Simulation summary

* HfV₂O₆ (C2/m, No. 12): hybrid DFT (HSE06) calculated least direct gap 3.01 eV, density 5.09 g/cm³, energy above competing phases 19 meV/atom
* Ag₂CdSnS₄ (I4̄2m, No. 121): hybrid DFT (HSE06) calculated least direct gap 1.30 eV, calculated band gap with spin-orbit coupling 1.29 eV
* Gd3Y5O12 (P1): hybrid DFT (HSE06) calculated least direct gap 5.44 eV, calculated band gap with spin-orbit coupling 5.38 eV
* NaP (P212121): hybrid DFT (HSE06) calculated least direct gap 1.63 eV
* Rb2HfF6 (P-3m1): hybrid DFT (HSE06) calculated least direct gap 9.55 eV, calculated band gap with spin-orbit coupling 9.53 eV
* natisite-type lithium vanadyl silicate: hybrid DFT (HSE06) calculated least direct gap 4.06 eV
* In₆TeO₁₂ (R3̄, No. 148): hybrid DFT (HSE06) calculated least direct gap 2.87 eV
* Sb₂F₇ (P2₁/m, No. 11): hybrid DFT (HSE06) calculated least direct gap 5.57 eV
* PbZrO3 (I4/m): hybrid DFT (HSE06) calculated least direct gap 3.38 eV
* Cd₂Ge₂Sb₃P (C2, No. 5): hybrid DFT (HSE06) calculated least direct gap 0.44 eV, calculated band gap with spin-orbit coupling 0.32 eV
* delafossite LuAgO₂ (R3̄m, No. 166): hybrid DFT (HSE06) calculated least direct gap 4.38 eV
* HfSnO4 (I41/a): hybrid DFT (HSE06) calculated least direct gap 4.93 eV
* Ca2TiO4 (I4/mmm): hybrid DFT (HSE06) calculated least direct gap 3.77 eV
* Bi4GeS7 (P-3m1): hybrid DFT (HSE06) calculated least direct gap 1.11 eV
* MgZn₂Te₃ (Cc, No. 9): hybrid DFT (HSE06) calculated least direct gap 2.48 eV, calculated band gap with spin-orbit coupling 2.18 eV, density 4.87 g/cm³, energy above competing phases 11 meV/atom
* CdIn₂SnP₄ (I4̄2m, No. 121): HSE06+D3 calculated least direct gap 1.48 eV, calculated band gap with spin-orbit coupling 1.46 eV, density 4.93 g/cm³, energy above competing phases 1 meV/atom
* DyCoO3 (Pnma): hybrid DFT (HSE06) (remark: 4f levels left out) calculated least direct gap 3.18 eV
* ThTe₂Br₂ (C2/m, No. 12): HSE06+D3 calculated least direct gap 0.85 eV, calculated band gap with spin-orbit coupling 0.55 eV, density 6.49 g/cm³, energy above competing phases 39 meV/atom
* Cu2Al2Te3S (C2): r2SCAN+rVV10 calculated least direct gap 1.41 eV
* HP-bismuth sesquioxide (P31c, No. 159): hybrid DFT (HSE06) calculated least direct gap 2.58 eV, calculated band gap with spin-orbit coupling 2.45 eV [observed: Bi2O3 (α): band gap = 2.85 eV (indirect); Bi2O3 (β, tetragonal, P-421c): band gap = 2.58 eV]
* BaYF₅ (C2/c, No. 15): hybrid DFT (HSE06) calculated least direct gap 9.59 eV
* GeClF₃ (Cmc2₁, No. 36): hybrid DFT (HSE06) calculated least direct gap 6.36 eV, calculated band gap with spin-orbit coupling 6.32 eV
* Hf₃SnO₈ (P1, No. 1): hybrid DFT (HSE06) calculated least direct gap 5.37 eV, calculated band gap with spin-orbit coupling 5.34 eV
* Hg₂SnSe₄ (I4̄, No. 82): hybrid DFT (HSE06) calculated least direct gap 1.01 eV
* alpha-selenious anhydride: hybrid DFT (HSE06) calculated least direct gap 5.34 eV
* Al₂BiSb (I4̄2d, No. 122): HSE06+D3 calculated least direct gap 1.51 eV, calculated band gap with spin-orbit coupling 1.07 eV, density 5.46 g/cm³, energy above competing phases 41 meV/atom
* LaNiB₃O₇ (Cmme, No. 67): r2SCANh calculated least direct gap 4.55 eV, calculated band gap with spin-orbit coupling 4.52 eV, density 5.23 g/cm³, energy above competing phases -30 meV/atom
* BaCu2O2 (I41/amd): rev-vdW-DF2 calculated least direct gap 1.46 eV, calculated band gap with spin-orbit coupling 1.41 eV
* spinel CuIn₅S₈: hybrid DFT (HSE06) calculated least direct gap 1.24 eV [observed: CuIn5S8 (alloy, Fd-3m): smallest direct gap = 1.62 eV (300 K, photoresponse edge of a surface barrier)]
* Zr₃SiO₈ (I4̄2m, No. 121): hybrid DFT (HSE06) calculated least direct gap 5.91 eV, density 5.59 g/cm³, energy above competing phases 55 meV/atom
* 2H-gallium monophosphide: hybrid DFT (HSE06) calculated least direct gap 2.20 eV, calculated band gap with spin-orbit coupling 2.17 eV [observed: GaP (P63mc): band gap = 2.19 eV (nanostructure, film, 10 K, photoluminescence excitation)]
* Cu2MgGeTe4 (I-42m): HSEsol calculated least direct gap 1.03 eV, calculated band gap with spin-orbit coupling 0.75 eV, density 5.50 g/cm³, energy above competing phases 6 meV/atom